{"compound": "MgMnPt2", "space_group": "Cmmm", "method": "BEEF-vdW", "density of states within about 0.4 eV of the Fermi level [states/eV per atom]": 0.344, "spin polarisation near the Fermi level [%]": -16.34, "largest spin moment on one atom [μB]": 3.926}
{"compound": "Na4Cl3Br", "space_group": "Pm-3m", "method": "vdW-DF-cx", "formation energy [eV/atom]": -2.13}
{"compound": "GaBr2I", "space_group": "C2/m", "method": "rev-vdW-DF2", "formation energy [eV/atom]": -0.58}
{"compound": "Zn2ZrN2", "space_group": "P-3m1", "system": "constrained to the Mg2ZrN2 lattice", "method": "PBEsol", "resistivity times mean free path, ρλ (along c) [10⁻¹⁶ Ω m²]": 80.36}
{"compound": "Cs3AuO", "space_group": "P6_3/mmc", "method": "r²SCAN+D4", "mean electronic relative permittivity": 4.305, "long-wavelength refractive index (mean over directions)": 2.075}
{"compound": "AuSn2In", "space_group": "I4/mmm", "method": "PBEsol", "remark": "doubtful", "mean Fermi velocity [10⁵ m/s]": 11.03}
{"compound": "In3O4I", "space_group": "P4/mmm", "system": "constrained to the Bi3O4I lattice", "method": "OFR2", "density of states within about 0.2 eV of the Fermi level [states/eV per atom]": 0.115}
{"compound": "PtGe2", "space_group": "Pnnm", "method": "HSE06", "lowest optical phonon at the zone centre (negative if imaginary) [cm⁻¹]": 74.97}
{"compound": "YZr2Al", "space_group": "P4/mmm", "method": "optPBE-vdW", "volume [Å³/atom]": 22.8}
{"compound": "ZrSi2", "space_group": "Cmcm", "system": "at 6 GPa", "experiment": "ZrSi2 (Cmcm): a = 3.698, b = 14.761, c = 3.665 Å (X-ray powder diffraction, on the paper's own axes); ZrSi2 (orthorhombic, Cmcm) at ambient pressure: density 4880 kg/m³", "method": "r2SCAN", "lattice constant a [Å]": 3.645, "lattice constant b [Å]": 14.55, "lattice constant c [Å]": 3.629, "density [g/cm³]": 5.088, "mean distance to the nearest neighbour [Å]": 2.543, "shortest distance from Si to its first shell of neighbours [Å]": 2.376}
{"compound": "TiCo3Zn2", "space_group": "P4/mmm", "method": "PET-OMat-S (machine-learned potential)", "volume [Å³/atom]": 12.2}
{"compound": "o-MAX TiMo2AlC2", "method": "PBEsol", "formation energy [eV/atom]": -0.54}
{"compound": "Ba2Bi2S5", "space_group": "C2/m", "method": "r²SCAN+D3(BJ)-ATM", "mean electronic relative permittivity": 8.433, "long-wavelength refractive index (mean over directions)": 2.904}
{"compound": "Sr2Fe2OS2Cl2", "space_group": "I4/mmm", "system": "ε = +2% along [001], all other strain components zero", "method": "r2SCAN", "density of states within about 0.2 eV of the Fermi level [states/eV per atom]": 0.316, "spin polarisation near the Fermi level [%]": -99.97, "largest spin moment on one atom [μB]": 3.507, "energy relative to the unstrained cell [meV/atom]": 2.236, "uniaxial stress, positive in tension [GPa]": 1.815}
{"compound": "Ta2WReP4", "space_group": "P-6m2", "method": "r2SCAN", "theoretical band gap [eV]": 0.00}
{"compound": "MnP-type NiSi", "space_group": "Pnma", "system": "ε = +2% along [100], all other strain components zero", "experiment": "NiSi (Pnma): highest zone-centre phonon 398 cm⁻¹ (film, Raman scattering at room temperature)", "method": "HSE06", "remark": "without LO-TO splitting", "highest zone-center phonon frequency [cm-1]": 412}